Crystal	Symmetry	System	measured	Method	Remark	Result
Cu<sub>2</sub>Sn<sub>3</sub>Pb	No. 224	-	-	r²SCAN	-	volume per atom 23 Å^3/atom
IrB<sub>2</sub>(1 0 0) surface	No. 59	6.3 Å film	-	r²SCAN	-	vacuum work function 5.2 eV
Co	Fm-3m	-	Co (cubic close-packed (fcc), nanocrystalline, Fm-3m): ordered moment = 1.8 μB (film, 21.6 nm, for Co, 300 K, SQUID magnetometry)	r²SCAN+SOC	-	electronic density of states near the Fermi level (within about 0.4 eV) 0.749 states/eV per atom; highest spin magnetic moment among all atomic sites 1.891 Bohr magnetons; maximum absolute local orbital moment 0.071 Bohr magnetons
W<sub>2</sub>MnB<sub>2</sub>	No. 127	iron at the manganese position, 1 in 6	-	r²SCAN	not the ground state	electronic density of states near the Fermi level (within about 0.4 eV) 0.347 states/eV per atom; spin polarization ratio near the Fermi energy -9.18 %; net spin magnetic moment per cell 14.47 Bohr magnetons; highest spin magnetic moment among all atomic sites 2.484 Bohr magnetons
2H-CuAlO<sub>2</sub>(10-10) surface	No. 194	12.3 Å film	-	PBEsol+U	-	electron affinity (EA) 3.5 eV
Sr<sub>2</sub>Ag<sub>3</sub>Zn<sub>4</sub>Sn	No. 115	-	-	GGA-PBEsol	doubtful: it relaxed to a cell whose proportions differ from the given one's by over 8%	electronic density of states near the Fermi level (within about 0.4 eV) 0.451 states/eV per atom
Mn<sub>2</sub>GeO<sub>4</sub>	-	(010)-oriented film, about 14 Å thick	-	HISS	not the ground state	total magnetic moment per atom 1.4 μB/atom
Ca<sub>2</sub>NF(0 0 1) surface	No. 227	9.9 Å film	-	N12	doubtful: it includes the strain energy of another functional's geometry	surface formation energy 0.6 J/m2
In7GaP6As2	Pm	neutral As vacancy (next to 2 Ga and 2 In), 32-atom cell	-	MS0	-	computed largest gap near E<sub>F</sub> 0.342 eV; computed energy of the lowest unoccupied state relative to the highest occupied state 0.000 eV
AsPN2F4	Cm	-	-	HSE06+D3	-	volume per atom 15 Å^3/atom
InGa3P3As	Amm2	Sn substituting for Ga (next to 1 As and 3 P), 1 in 12	-	rev-vdW-DF2	doubtful: it includes the strain energy of another functional's geometry	substitution energy 1.4 eV
Ag<sub>9</sub>In<sub>5</sub>	No. 156	cadmium at the indium position (site 4 of 5), 20% Cd	-	r²SCAN	-	electronic density of states near the Fermi level (within about 0.4 eV) 0.302 states/eV per atom
CsClF<sub>2</sub>(0 0 1) surface	No. 58	9.7 Å film	-	HSE	-	nearest-neighbor distance averaged over all atoms 2.126 Å; distance between the top and bottom atomic planes of the slab 7.342 Å; minimum distance between any two atoms 1.842 Å
MoN	No. 156	niobium at the molybdenum position, 1 in 18	-	r²SCAN	-	electronic density of states near the Fermi level (within about 0.4 eV) 0.534 states/eV per atom
YScAgCu	No. 99	cadmium at the copper position, 1 in 8	-	BEEF-vdW	-	substitution energy 0.2 eV
CoGa<sub>2</sub>Al<sub>6</sub>(1 1 0) surface	No. 71	13.5 Å film	-	OFR2	-	electronic density of states near the Fermi level (within about 0.2 eV) 0.233 states/eV per atom
Nb<sub>5</sub>CrMn<sub>4</sub>(1 1 0) surface	No. 123	8.6 Å film	-	r²SCAN	-	surface formation energy 2.3 J/m2
PbZrO<sub>3</sub>(0 1 0) surface	No. 14	11.1 Å film	-	r²SCAN+rVV10	-	electron affinity (EA) 2.0 eV
Zr<sub>6</sub>CO<sub>2</sub>	No. 162	-	-	vdW-DF2	-	electronic density of states near the Fermi level (within about 0.4 eV) 0.886 states/eV per atom
Y<sub>3</sub>Sc<sub>2</sub>(0 0 1) surface	No. 15	8.3 Å film	-	HISS	-	electronic density of states near the Fermi level (within about 0.2 eV) 1.481 states/eV per atom
TiRuRhIn	No. 216	-	-	DFT-LDA	-	electronic density of states near the Fermi level (within about 0.2 eV) 0.158 states/eV per atom; ⟨v<sub>F</sub>⟩ 3.392 10⁵ m/s
SrIr2As2	I4/mmm	(100) surface, 6.1 Å film	-	HSE	-	computed E<sub>g</sub> 0.0 eV
Cu<sub>3</sub>Nb<sub>2</sub>O<sub>8</sub>	No. 2	-	-	PBEsol+DMFT	not the ground state	maximum PM-phase persistent d-shell moment 0.927 Bohr magnetons; max. instantaneous d moment 0.979 Bohr magnetons
Ti<sub>8</sub>Co<sub>6</sub>PdPt	No. 10	-	-	MACE-MPA-0 (machine-learned potential)	-	Debye temperature Θ<sub>D</sub> from the average sound velocity 211.1 K
ordered Rb<sub>0.5</sub>K<sub>2.5</sub>As	No. 156	-	-	HSE	-	computed minimum direct band gap 0.720 eV
Sc4Zr5	I4/mmm	(101) surface, 8.1 Å film	-	r²SCAN	-	nearest-neighbor distance averaged over all atoms 3.011 Å; distance between the top and bottom atomic planes of the slab 6.640 Å; minimum distance between any two atoms 2.813 Å
Co2Hf3Ge4	C2/m	Si substituting for Ge (3-fold site), 1 in 16	-	r²SCAN	doubtful: the cells may be in different spin or electronic states, so their differences needn't come from the stated change	electronic density of states near the Fermi level (within about 0.4 eV) 0.397 states/eV per atom; net spin magnetic moment per cell 6.61 Bohr magnetons
Au<sub>8</sub>Sn	No. 139	-	-	GGA-PBEsol	-	bulk modulus 153 GPa
La<sub>6</sub>SbBi<sub>5</sub>	No. 12	arsenic at the bismuth position (site 1 of 3), 1 in 15	-	GGA-PBEsol	-	electronic density of states near the Fermi level (within about 0.4 eV) 0.223 states/eV per atom
Ga<sub>3</sub>Al<sub>3</sub>P<sub>4</sub>As<sub>2</sub>	No. 8	neutral missing aluminum atom (next to 4 P), 36-atom cell	-	DD-RSH-CAM	doubtful: the moment doesn't fit the electron count, so bands are partly filled on this k-mesh	computed largest gap near E<sub>F</sub> 1.448 eV; computed energy of the lowest unoccupied state relative to the highest occupied state 0.000 eV; net spin magnetic moment per cell 1.5 Bohr magnetons; highest spin magnetic moment among all atomic sites 0.306 Bohr magnetons
Mo<sub>2</sub>SnS<sub>6</sub>	No. 156	chlorine at the sulfur position (site 5 of 6), 1 in 24	-	r²SCAN+D3(BJ)	-	cell parameter a 3.320 Å; lattice parameter c 18.33 Å; average of the 3 shortest interatomic distances from the doping site 2.522 Å; relative change in mean atomic volume 0.488 %
CoNi<sub>4</sub>	No. 166	neutral missing nickel atom (next to 3 Co and 9 Ni), 35-atom cell	-	r²SCAN	-	electronic density of states near the Fermi level (within about 0.4 eV) 1.096 states/eV per atom; spin polarization ratio near the Fermi energy -74.26 %; net spin magnetic moment per cell 32.01 Bohr magnetons; highest spin magnetic moment among all atomic sites 1.932 Bohr magnetons